Calculated properties

When Sc2InAl3N6 (P31m) is calculated with DFT (PBE), the calculated band gap is 2.69 eV.
When L12 LaPb3 (Pm-3m) is calculated with RPBE, the calculated band gap is 0.00 eV. As measured, it has a band gap of 0 eV (Cu3Au type, a metal, no gap).
We ran PBE0@PBE on a (010)-oriented Ta2O5 surface (Pmmn) (19.5 Å film) and found that its calculated band gap is 3.53 eV. When Ta2O5 (phase not stated) is measured, the band gap is 4.0 eV (n-type).
When LaNiZnSi (Cmmm) is calculated with DFT (PBE), the calculated band gap is 0.00 eV.
When a nanosheet of ordered W0.5Mo0.5SSe (Cm) (1 layer) is calculated with DFT (PBE), the calculated band gap is 1.55 eV. Experimentally, W0.5Mo0.5SSe (alloy, P63/mmc) has an optical gap of 1.74 eV (nanostructure, UV-Vis absorbance).
We ran DFT (PBEsol) on ordered In2.5Al0.5BP4 (Pm) and found that its calculated band gap is 0.15 eV.
When a (11-20)-oriented ZrVC2 surface (R-3m) (7.8 Å film) is calculated with DFT (r2SCAN), the calculated band gap is 0.00 eV.
We ran PBE0 on CdInGaS4 (Ama2) and found that its calculated band gap is 2.99 eV. As measured, CdInGaS4 (phase not stated) has a band gap of 2.58 eV (single crystal, 20 K, indirect, optical absorption edge).
When the (110) surface of CuAlTe2 (I-42d) (8.6 Å film) is calculated with revPBE, the calculated band gap is 1.02 eV. Experimentally, bulk CuAlTe2 (I-42d) has a band gap of 2.06 eV.
When a (10-10)-oriented TiNb3Ru6Al2 surface (P-3m1) (3.8 Å film) is calculated with DFT (r2SCAN), the calculated band gap is 0.00 eV.
We ran DFT (PBEsol) on SrMgCuSb2 (P3m1) and found that its calculated band gap is 0.00 eV.
When a (11-20) film of AlBAs2 (about 9 Å thick ({110} on the underlying cubic axes), with P for the outermost As) is calculated with WC, the calculated band gap is 0.34 eV.
We ran HSE06@PBE on a (11-20)-oriented Li2TaSbO6 surface (R-3) (10.3 Å film) and found that its calculated band gap is 4.07 eV.
When a nanosheet of GeBiSbTe4 (R3m) (2 layers) is calculated with HSEsol, the calculated band gap is 0.75 eV. In the lab, bulk GeBiSbTe4 (trigonal, R-3m) shows a band gap of 0.2 eV.
When Hf2PS2Cl (Pm) is calculated with PBE+D3(BJ), the calculated band gap is 0.20 eV.
We ran DFT (PBEsol) on RuNiSi2 (P21) and found that its calculated band gap is 0.00 eV.